DFT results

We ran DFT-PBEsol on Si₄C₃Ge (space group #115) and found that its volume is 12.3 Å³/atom.
In experiments on SiC (R3m) at ambient pressure, the volume is 10.36 Å³/atom (diffraction). We ran DFT-r2SCAN on 4H-silicon carbide (at 4 GPa) and found that its volume is 10.1 Å³/atom.
When layered perovskite K₂MgF₄ is calculated with DFT-PBE, the volume is 15.5 Å³/atom.
When MgCdZnO₃ (space group #8) (at 8 GPa) is calculated with DFT-r2SCAN, the calculated band gap is 1.39 eV.
We ran DFT-PBE on IrVO₄ (space group #113) and found that its formation energy is -1.59 eV/atom.
We ran PBE+D3(BJ) on Hf₃S₄Se₂ (space group #164) (+1.5% shear strain between [0001] and [1-100]) and found that its mean distance to the nearest neighbour is 2.583 Å, its shortest distance from Se to its first shell of neighbours is 2.652 Å and its longest distance from Se to its first shell of neighbours is 2.654 Å.
We ran DFT-PBE on KBiCrO3 (space group Imm2) and found that its magnetic moment is 0.48 μB/atom.
We ran DFT-PBE on PtTe (space group #166) (+1.5% biaxial strain in the (0001) plane) and found that its density of states within about 0.2 eV of the Fermi level is 0.494 states/eV per atom and its mean Fermi velocity is 7.656 10⁵ m/s.
When Na2HgO2 (space group I4/mmm) is calculated with WC (remark: doubtful), the hole mass (harmonic mean over directions) is 1.905 m_e.
When WS2 (P63/mmc) is measured, the highest zone-centre phonon is 438 cm⁻¹ (at 300 K, by infrared reflectance, on a pressed pellet). When 2H-tungsten disulfide (space group #194) (-1.5% uniaxial strain along [11-20]) is calculated with rVV10 (remark: without LO-TO splitting), the highest zone-center phonon is 420 cm-1.
We ran MACE-MPA-0 (machine-learned potential) on ordered Hf₀.₅Zr₀.₅SeTe (space group #10) (remark: doubtful: it relaxed to a cell whose proportions differ from the given one's by over 8%) and found that its volume is 33.1 Å³/atom.
When Ni₃Ag₃Sn₂ (space group #25) (+1.6% uniaxial strain along [001], other dimensions held) is calculated with DFT-PBE, the density of states within about 0.2 eV of the Fermi level is 0.615 states/eV per atom, the energy relative to the unstrained cell is 1.082 meV/atom and the uniaxial stress, positive in tension is 1.519 GPa.